In the lab, HfO2 (monoclinic, P21/c) shows a smallest direct gap of 5.61 eV (powder, 300 K, diffuse reflectance). At the PBE0 level, anatase hafnium oxide shows a theoretical lowest direct bandgap of 7.079 eV.

At the HSE06@PBE level, rhombohedral Cs2F3GaI3Tl (R3m) shows a theoretical lowest direct bandgap of 1.993 eV.

Experimentally, SrBaTi2O6 (alloy, Pm-3m) has a smallest direct gap of 3.96 eV (film, optical transmittance). According to HSE06, SrBaTi2O6 (P4/mmm) (on the lattice of SrBaHf2O6) has a theoretical lowest direct bandgap of 2.869 eV.

According to HSE06, monoclinic Ag2AsBiS4 (C2/m) has a theoretical lowest direct bandgap of 0.938 eV.

At the HSE06@PBE level, SrPbZr2O6 (Pmm2) shows a theoretical lowest direct bandgap of 4.907 eV.

At the RPBE level, monoclinic In2Mg3N4 (C2/c) shows a theoretical lowest direct bandgap of 0.259 eV.

According to HSE06, hexagonal InO3Sc (P6_3/mmc) (in the unit cell of InGaO3) has a theoretical lowest direct bandgap of 4.673 eV.

When BaTiO3 (Pm-3m) is measured, the band gap is 3.41 eV (thermal gap from high-temperature equilibrium conductivity (above 600 C), conductivity minimum vs PO2). At the B3LYP level, cubic barium titanate (Pm-3m) shows a theoretical lowest direct bandgap of 3.523 eV.

At the LDA level, hexagonal GeSSeZn (P-6m2) (under 1.5 GPa pressure) (remark: doubtful: the gap is so narrow that the bands may be crossed or inverted) shows a theoretical lowest direct bandgap of 0.348 eV.

At the r2SCAN level, KSrCl3 (P4/mbm) shows a theoretical lowest direct bandgap of 5.315 eV.

At the PBE0@PBE level, monoclinic Cd4HfO8Sn (P2/m) shows a theoretical lowest direct bandgap of 3.118 eV.

At the HSE06 level, LaYAlScO6 (R3) shows a theoretical lowest direct bandgap of 5.617 eV.

At the revPBE level, SnGeSbGaSe5 (P3m1) (remark: doubtful: the gap is so narrow that the bands may be crossed or inverted) shows a theoretical lowest direct bandgap of 0.466 eV.

Measurements on unstrained SrTiO3 (cubic perovskite, Pm-3m) find a smallest direct gap of 3.75 eV (Γ-Γ). According to r2SCAN, tausonite (strontium titanate) (+1.6% strain applied along the [111] axis) has a theoretical lowest direct bandgap of 2.543 eV.

According to PBE0, tetragonal BiO2ScSe (I4mm) has a theoretical lowest direct bandgap of 3.602 eV.

According to HSE06@PBE, orthorhombic Au2Cl3Cs2I3 (Fmm2) has a theoretical lowest direct bandgap of 1.069 eV.